Formula, Space group, Functional, Volume [Å³/atom], expt.
O4Sr2Th, "Pbam, No. 55", r²SCAN, 17.1, -
samarium stannate (Sm2Sn2O7), "P2_1/c, No. 14", r²SCAN, 13.6, -
InO2Sc3, "Pmmn, No. 59", r²SCAN, 18.0, -
BaGdO3, "R-3c, No. 167", r²SCAN+rVV10, 16.5, -
Ag40InS32Sb7, "Cm, No. 8", r²SCANh, 21.5, -
Cs8Mg3Sn(SeO4)8·24H2O, "P-1, No. 2", r²SCAN, 12.6, -
Cu2HfP2, "P-3m1, No. 164", r²SCAN, 15.2, -
Cs3GeSe3, C2/c, r²SCAN+rVV10, 36.8, "volume = 37.58 Å³/atom (293 K, diffraction)"
Hg4S3Te, "Pmn2_1, No. 31", r²SCAN+rVV10, 27.7, -
Au3Co2Hf3, "P-62m, No. 189", r²SCAN, 16.9, -
ScTe4, "P4/mcc, No. 124", r²SCAN+rVV10, 31.2, -
Ag2LaMg3, "P6/mmm, No. 191", r²SCAN+rVV10, 23.0, -